ordered Sr₀.₅Ca₀.₅AuP in P3̄m1, trigonal | M05-2X | computed minimum direct band gap: 2.092 eV
HgLi₂SiTe₄ in I4̄2m, tetragonal | r²SCAN | computed minimum direct band gap: 1.165 eV
BrCl₃CsNbO in P1, triclinic | r²SCAN | computed minimum direct band gap: 2.614 eV
CaO₆TeZn₂ in R3, rhombohedral | r2SCAN+D3(BJ) | computed minimum direct band gap: 2.831 eV
cobalt phosphosulfide (CoPS) in Pmn2₁, orthorhombic, ε_[100] = -1%, uniaxial | HSE06 | computed minimum direct band gap: 1.788 eV | energy difference ΔE with respect to the unstrained lattice: 1.063 meV per atom | uniaxial normal stress (compression negative): -2.545 GPa
β-cristobalite-type germanium dioxide in I4̄2d, tetragonal, ε_[001] = +2.4%, uniaxial | HSE06 | computed minimum direct band gap: 5.986 eV | energy difference ΔE with respect to the unstrained lattice: 1.153 meV per atom | uniaxial normal stress (compression negative): 0.988 GPa [experimental value: unstrained GeO2 (rutile, P42/mnm): band gap = 4.68 eV (10 K, optical absorption)]
Al₂GeO₆Zn in R3, rhombohedral | GW (G₀W₀@HSE06) | computed minimum direct band gap: 6.805 eV
Pb2HfGeN4 in Cm, on the lattice of Sn2HfGeN4 | HSE06 | computed minimum direct band gap: 2.966 eV
Ga₆InP₇ in Imm2, orthorhombic | HSE06 | computed minimum direct band gap: 2.189 eV
CdPb₂S₃ in Immm, orthorhombic | r2SCANh | computed minimum direct band gap: 1.955 eV
BeTe in P42/mnm, -2% uniaxial strain along [110] | r2SCAN+D4 | computed minimum direct band gap: 2.316 eV [experimental value: unstrained BeTe (zinc blende, F-43m): smallest direct gap = 4.1 eV (300 K, optical reflection)]
tetragonal zircon bismuth vanadate in I4₁/amd, tetragonal | LDA | computed minimum direct band gap: 2.396 eV
IrPS in P2₁3, cubic, ε_[001] = +1.2%, uniaxial | MS0 | computed minimum direct band gap: 2.792 eV
hydrogen bromide phase III in Cmc2₁, orthorhombic, at a pressure of 1.5 GPa | HSE06+D3 | computed minimum direct band gap: 5.993 eV
AlInMgO₄ in Imma, orthorhombic | HSE06 | computed minimum direct band gap: 4.393 eV
GeMoN₄Na₂ in I4̄, tetragonal | DD-r2SCANH | computed minimum direct band gap: 3.750 eV
zinc-blende ZnSe in F4̄3m, cubic | WC | computed minimum direct band gap: 1.129 eV [experimental value: band gap = 2.7 eV (zincblende, 298 K)]
monoclinic Ga2S3 in Cc | HSE06 | computed minimum direct band gap: 2.923 eV [experimental value: band gap = 3.2 eV]
carbon diselenide (CSe₂) in C222₁, orthorhombic | DD-r2SCANH | computed minimum direct band gap: 1.561 eV
SnPb3SSe3 in R3m | HSE06 | computed minimum direct band gap: 0.355 eV
calcium hexafluorozirconate (CaZrF₆) in Fm3̄m, cubic, in the CaTiF₆ lattice | DD-r2SCANH | computed minimum direct band gap: 13.79 eV
As₂BRb₃ in C2/c, monoclinic | HSE06 | computed minimum direct band gap: 2.381 eV
ordered MgS₀.₂Se₀.₈ in I4/mmm, tetragonal | GW (G₀W₀@r2SCAN) | computed minimum direct band gap: 3.535 eV
CsS₂Sc in P6₃/mmc, hexagonal, at a pressure of 1.5 GPa | HSE06 | computed minimum direct band gap: 3.527 eV
Cl₆CsSnY in P312, trigonal, -2.25% equibiaxial strain in (0001), other strain components zero | DD-RSH-CAM | computed minimum direct band gap: 6.527 eV
ordered MgZn₀.₅Cd₀.₅HfO₄ in Imm2, orthorhombic | PBE0 | computed minimum direct band gap: 5.408 eV | polycrystalline shear modulus in the Voigt-Reuss-Hill approximation: 63.78 GPa | VRH-averaged elastic modulus E: 167.1 GPa | ν_VRH: 0.310 | isotropic aggregate VP: 5.806 km s⁻¹ | transverse sound velocity vt of the polycrystalline aggregate: 3.047 km s⁻¹
CdO₅SiSn in C2/c, monoclinic, ε_[001] = -2.4%, uniaxial | PBEsol+D3 | computed minimum direct band gap: 2.494 eV
As₂CuGa₃Se₂ in P4̄m2, tetragonal | HSE06 | computed minimum direct band gap: 0.934 eV
InGaAl2P4 in Amm2, +0.5% biaxial strain in the (001) plane | PBEsol | computed minimum direct band gap: 1.290 eV
ZnZrF6 in R-3, +0.8% uniaxial strain along [0001] | r²SCAN | computed minimum direct band gap: 6.800 eV
CdGeLi₂Se₂Te₂ in Fmm2, orthorhombic, biaxial ε∥ = -1%, (010) plane | M05 | computed minimum direct band gap: 2.483 eV
HgZn2CdSSe3 in Cm | HSE06 | computed minimum direct band gap: 1.310 eV